crystal  space group  case  experiment  method  volume [Å³ per atom]
Ba₈Sr₂₃NiO₃₂  Pmmm  -  -  DFT (r2SCAN)  18
Fe₃Al₂Si₃  P1̄  -  volume 12.54 Å³/atom (293 K, diffraction)  r2SCANh  12
Ca₁₂Fe₃Al₄Zr₈SbSi₄O₄₈  C2  -  -  r2SCAN+U  12
KC₄O₃N₂H₄Br  P2₁/c  -  volume 12.91 Å³/atom (298 K, diffraction)  DFT (r2SCAN)  13
La₁₆ZnSi₁₁  P4̄  without spin polarization  -  DFT (r2SCAN)  29
TiNbC₂  C2/m  -  -  DFT (r2SCAN)  11
HgSn4S8  R-3m  -  -  r2SCAN+rVV10  24
Cs₂ZnTe₂  Ibam  -  -  r2SCAN+rVV10  42
In₁₂TaSb₃O₂₈  C2/m  -  -  hybrid DFT (HSE06)  12
CdIn₂SnAs₄  I4̄2m  -  -  HSEsol  28
Pt₂Bi₃As  Pm  without spin polarization  -  DFT (r2SCAN)  25
Na₂Sn₃I₈  C2/m  -  -  r2SCAN+rVV10  40
ZnTi₃N₂  P6₃/mmc  -  -  DFT (r2SCAN)  12
Ti₁₅MnSi₁₆  Cm  -  -  DFT (LDA)  14
Zr₂MoPd  Fm3̄m  -  -  DFT (r2SCAN)  18
Ba3Sr4O7  Immm  -  -  r2SCAN+rVV10  19
TmRuZn  Pnma  -  -  DFT (r2SCAN)  18
half-Heusler TiPtSn  F4̄3m  -  volume 19.48 Å³/atom (diffraction)  optB86b-vdW  20
Fe₅Ni₄  I4/mmm  -  -  DFT (r2SCAN)  11
BaCdAsF  P4/nmm  -  -  r2SCAN+rVV10  23
CuIn2PSe2  I-4m2  -  -  hybrid DFT (HSE06)  25
Bi3RuNb12O36  P1  -  -  DFT (r2SCAN)  13
ScAsTe4  Cmc21  no spin  -  rev-vdW-DF2  29
SrAuO₂  C2/m  -  -  DFT (r2SCAN)  16